Computed values

| compound | symmetry | system | theory | remark | atomic volume [Å3/atom] | lab value |
|---|---|---|---|---|---|---|
| Sr3STe2 | I4/mmm | - | PBEsol+D3(BJ) | - | 31.7 | - |
| intermetallic Mo$_8$Pd | I4/mmm | - | MACE-MPA-0 (machine-learned potential) | - | 15.7 | - |
| intermetallic MoCu$_4$ | R-3m | - | MACE-MPA-0 (machine-learned potential) | - | 12.9 | - |
| intermetallic CrMo$_3$Ru$_2$ | R-3m | +2.4% (11-20) biaxial strain | HISS | - | 14.6 | - |
| Ca3In2Ge | Cmmm | - | DFT (PBEsol) | - | 25.8 | - |
| B$_2$BrI$_5$ | Pm | pressure: 4 GPa | PBEsol+D3(BJ) | - | 26.9 | - |
| intermetallic Au$_3$Cu | I4/mmm | - | r2SCAN+D4 | - | 16.0 | Au3Cu (Pm-3m): volume 17.07 Å³/atom (diffraction) |
| CaTlSeBr | R3m | - | DFT (LDA) | - | 28.7 | - |
| potassium indium bromide KIn$_3$Br$_4$ | Cmmm | - | DFT (PBEsol) | - | 34.6 | - |
| beta-tin | - | uniaxial strain ∥ [001]: -0.5% | DFT (PBEsol) | - | 26.8 | unstrained Sn (I41/amd): volume 27.05 Å³/atom (diffraction) |
| IF$_3$ (iodine trifluoride) | Cmc2$_1$ | - | DFT (LDA) | doubtful | 15.6 | - |
| Hg5Se2Te3 | R3m | - | DFT (r2SCAN) | - | 33.1 | - |
| A15 Mo$_3$Sn | - | - | DFT (r2SCAN) | - | 16.5 | - |
| iridium tantalum oxide IrTaO$_4$ | I4$_1$md | - | DFT (PBEsol) | - | 11.2 | - |
| Ga2Se3 | I41md | - | r2SCAN+SOC | - | 28.2 | Ga2Se3 (Cc): volume 24.56 Å³/atom (diffraction) |
| Zn2SnGeP4 | I-4 | - | DFT (LDA) | - | 20.4 | - |
| Zn$_2$SnSeS$_3$ | Cm | - | PBE0 | - | 23.6 | - |
| barium ruthenium iridium germanide BaRuIrGe$_2$ | I-4m2 | - | DFT (r2SCAN) | - | 21.0 | - |
| Mg$_3$Ga$_3$Si$_2$TaO$_{14}$ | P321 | - | r2SCAN+D3(BJ) | - | 10.9 | - |
| intermetallic Nb$_2$FeMn | Fm-3m | - | DFT (LDA) | - | 13.5 | - |
| intermetallic Cd$_3$Pt$_4$Ga | I4/mmm | - | HSE12 | - | 16.4 | - |
| Na$_2$Bi$_2$O$_2$SSe | P4mm | - | OFR2 | - | 18.8 | - |
| MgYZr2C | P4/mmm | - | SCAN | - | 20.9 | - |
| TiTaAlC | P63mc | - | DFT (PBEsol) | - | 13.8 | - |
| intermetallic LaPt$_2$Al$_2$ | I4/mmm | - | DFT (PBEsol) | - | 19.3 | - |
| In$_3$Ga$_5$P$_2$As$_6$ | R3m | +0.8% (0001) biaxial strain | DFT (r2SCAN) | - | 24.5 | - |
| HfCrAg | P4/nmm | - | HSE03 | - | 16.8 | - |
| GaS (gallium(II) sulfide) | R3m | +1.5% (0001) biaxial strain | rev-vdW-DF2 | - | 22.1 | unstrained GaS (P63/mmc): volume 21.57 Å³/atom (diffraction) |
| hafnium silver germanide HfAgGe | P-6m2 | - | SevenNet-0 (machine-learned potential) | doubtful: it relaxed to a cell whose proportions differ from the given one's by over 8% | 18.1 | - |
| Cd$_2$HgSTe$_2$ | Imm2 | - | HISS | - | 31.3 | - |
| stannite-type Cu$_2$ZnSiTe$_4$ | - | pressure: 3 GPa | DFT (PBEsol) | - | 24.8 | - |
| Zn$_3$NF$_3$ | Pm-3m | - | DFT (PBEsol) | - | 10.9 | - |